First-principles data

Ag2SiP2 (space group I-42d) | a search for surface states (r2SCAN) (remark: may differ on a face or cut of like energy) | calculated reach of empty surface states into the gap: 0.00 eV | calculated reach of filled surface states into the gap: 0.00 eV | calculated part of the gap that surface states fill: 0.00 eV
TbMnO4 (3 1 0) (space group I4_1/amd) | r2SCAN+U | surface energy: 0.8 J/m²
Ti6ZnSb (space group Pm-3) | DFT-PBEsol | net moment: 0.0 μB per atom
BaPtTeO6 (space group P312) | r2SCANh | volume: 15 Å³ per atom
Mg3Au6In (1 0 -2) (space group P2_1/m) | DFT-PBEsol | work function: 4.5 eV
SrIr3B2 (space group P6/mmm) | DFT-r2SCAN | volume: 14 Å³ per atom
Ca3ScCrO6 (space group R-3c) | DFT-r2SCAN | net moment: 0.0 μB per atom
CuMg8Al15O32 (space group R-3m) | DFT-r2SCAN | bulk modulus: 199 GPa
ThCoSi3 (space group I4mm), (110) surface, no spin | DFT-r2SCAN | work function: 4.0 eV
Zn4V2O9 (space group P21), Ta on V's site | r2SCAN, against HSE06's band edges | defect's donor level, below the conduction-band bottom: 3.34 eV | defect's deepest level, from the nearer band edge: 0.65 eV
HfVO4 (space group P2/c), neutral Vac_V defect | r2SCAN+U | change of the net moment by a vacancy: 1 μB
Hg3In2Se6 (space group C2), gap: HSE06, wavelength: 589, thickness: 500 | r2SCAN with independent particles and HSE06's gap | spread of the onset of absorption between polarisations: 0.10 eV | absorption coefficient at 589 nm: 8.46 per μm | limiting solar efficiency of a film 500 nm thick: 29.5 % | electronic permittivity by independent particles: 8.10
CaPd5Ge2 (1 1 0) (space group I4/mmm) | DFT-r2SCAN | work function: 4.2 eV
W5Al (space group Cmmm) | DFT-r2SCAN | volume: 16 Å³ per atom
skutterudite IrAs3 | DFT-r2SCAN | volume: 19 Å³ per atom [experimental value: volume 18.97 Å³/atom (diffraction)]
Mg3Pt3Zn2 (space group Immm) | DFT-r2SCAN | mean energy of a set of vacancies: 1.05 eV
wolframite-type MnWO4 | a search for hops corrected in HSE06 (with a learned potential, which alone relaxed some or all structures) | migration barrier for interstitial Cu along the easiest path, by HSE06: 0.212 eV
Y5AgTe4 (3 1 0) (space group I4/m) | r2SCAN+rVV10 | work function: 3.3 eV
La2Zn5Sn (space group Cmcm) | r2SCAN+rVV10 | energy of formation: -0.5 eV per atom
CaFe2As2 (space group I4/mmm) | DFT-r2SCAN | volume: 19 Å³ per atom
Tl2HgTe2 (space group Pbam) | DFT-HSE06 | calculated band gap: 0.3 eV
K2Pb2O3 (3 1 0) (space group I2_13) | r2SCAN+rVV10 (remark: from the mean of two faces 0.3 eV apart; about 1.1 eV more on a face of like energy) | semilocal electron affinity: 1.23 eV | semilocal ionisation energy: 3.11 eV
Rb2AgNbS4 (space group Fddd) | a fit to the RPA's screening (on r2SCAN's bands) | inverse range of the screening: 1.20 Å⁻¹
Pd2BiSb (21-30) (space group P-6m2) | r2SCAN+rVV10 | surface energy: 1.0 J/m²